Calculated properties

Crystal  Space group  Case  Method  Remark  Magnetic moment per atom [μ_B/atom]  experimental value
PdRuF$_6$  R$\bar{3}$, no. 148  +1% isotropic strain within the (0001) plane  AM05  doubtful: a missing or small moment may come from starting with too little spin, or none  0.19  -
Sc3CoPd2Ag3Zn3  Imm2  -  GGA-PBEsol  -  0.04  -
CoIr$_3$Pt$_8$  C2/m, no. 12  -  r²SCAN  -  0.36  -
Fe$_3$Al (triiron aluminide)  Fm$\bar{3}$m, no. 225  +2% biaxial (001) strain at constant perpendicular cell length  SCAN  -  1.90  unstrained Fe3Al (Fm-3m): saturation moment per atom = 1.3 μB
Fe$_3$Si (triiron silicide)  Fm$\bar{3}$m, no. 225  -  LDA+SOC  -  1.20  net moment = 1.2 μB/atom (roughly)
Heusler VFe$_2$Si  -  at 7.5 GPa  r²SCAN  -  0.22  -
MnAl$_2$Pd$_9$  P$\bar{3}$m1, no. 164  -  PBEsol+SOC  -  0.35  -
FePt$_2$Ni  P4/mmm, no. 123  -  HSE  -  1.41  -
Cu$_2$FeCl$_4$  I$\bar{4}$2m, no. 121  -  HSE  -  0.00  -
Cs$_4$IrO$_4$  C2/m, no. 12  -  GGA-PBEsol  -  0.33  -
L12 TiCo$_3$  Pm$\bar{3}$m, no. 221  +1.5% isotropic strain within the (001) plane  LDA (VWN)  -  0.00  -
L12 FePt$_3$  Pm$\bar{3}$m, no. 221  -  rVV10  not the ground state  1.05  FePt3 (disordered, Fm-3m): saturation moment per atom = 1 μB (disordered by plastic deformation, 24.9 at.% Fe)
PdNi$_2$Al  P4/mmm, no. 123  at 7.5 GPa  WC  -  0.16  -
Fe$_3$CoSn$_8$  P422, no. 89  -  HSE  doubtful: the cell isn't fully relaxed  0.07  -
L12 CrPt$_3$  -  -1.5% isotropic strain within the (001) plane  r²SCAN  -  0.74  unstrained CrPt3 (Cu3Au type, Pm-3m): saturation moment per atom = 0.545 μB (0 K, ordered state)
Fe2PdPt  I-4m2  -  r²SCAN  -  1.77  -
CuMnAs  P4/nmm, no. 129  -3% isotropic strain within the (001) plane  WC  not the ground state  0.78  -
VRhSb  F$\bar{4}$3m, no. 216  -  GGA-PBEsol  -  0.33  -
MgCeSn  I4/mmm  +3% biaxial strain in the (100) plane  GGA-PBEsol  -  0.32  -
W$_3$Fe$_5$  P4/mmm, no. 123  at 3 GPa  r²SCAN  -  1.29  -
MnCo$_2$Ge  Fm$\bar{3}$m, no. 225  uniaxial [111] strain of +0.8%  GGA-PBEsol  -  1.25  unstrained MnCo2Ge (Fm-3m): saturation moment per atom = 1.272 μB (polycrystal, saturation magnetisation from M-H loops at 5 K)
TiZrCrRu  P4mm  -  LAK  -  0.44  -
ZrTiFeAl$_3$  R3m, no. 160  -  GGA-PBEsol  -  0.23  -
NiPt$_2$Zn  P4/mmm, no. 123  in the NiCu$_2$Zn lattice  DFT-LDA  -  0.00  -